First-principles data

In3GaSb4 in P-43m by r²SCAN+rVV10 → V/N 31.3 Å^3/atom
GdCoGa$_5$ in P4/mmm, (103)-oriented surface by r2SCAN → surface formation energy 1.27 J m⁻²
Na$_{13}$Pb$_2$ in P$\bar{1}$, (212)-oriented surface by r2SCAN → surface formation energy 0.30 J m⁻²
Cu$_2$CdSiS$_4$ in Pmn2$_1$ by HSE06 → V/N 19.5 Å^3/atom [expt.: volume 19.24 Å³/atom (diffraction)]
SnSiTe$_3$ in P$\bar{3}$1m by r²SCAN+rVV10 → net spin moment 0.00 μB per atom
Ni$_5$In in P6/mmm, (10$\bar{1}$0)-oriented surface by r2SCAN → surface formation energy 1.74 J m⁻²
tantalum pentoxide in Pnma by r2SCAN → net spin moment 0.00 μB per atom
LiVMoO$_6$ in Cm by HSE06 → calculated energy band gap 4.19 eV
Mg$_3$VO$_4$ in P2/c, (10$\bar{1}$)-oriented surface by r²SCAN+U → surface formation energy 1.19 J m⁻²
YNiP$_2$ in I$\bar{4}$m2 by r2SCAN → compression modulus 128 GPa
marcasite-type osmium diphosphide by HSE06 → net spin moment 0.00 μB per atom
LuInO3 in P63cm by r²SCANh → formation energy from the elements -2.84 eV per atom
Li$_2$VF$_6$ in P4$_2$/mnm by r²SCAN+U → formation energy from the elements -3.15 eV per atom
Nd$_2$Os$_2$Ga in Immm by r2SCAN → compression modulus 111 GPa
CuPN2 in I-42d by r²SCAN+rVV10 → V/N 9.5 Å^3/atom
Mn$_3$FeGe$_2$ in Ibam by PBEsol+DMFT at 600 K with a fixed double counting, paramagnetic → DMFT-calculated electronic gap of the paramagnet 0.0 eV, largest DMFT instantaneous local moment m$_{inst}$ along the spin quantisation axis 3.54 μB, long-time local moment from DMFT 3.34 μB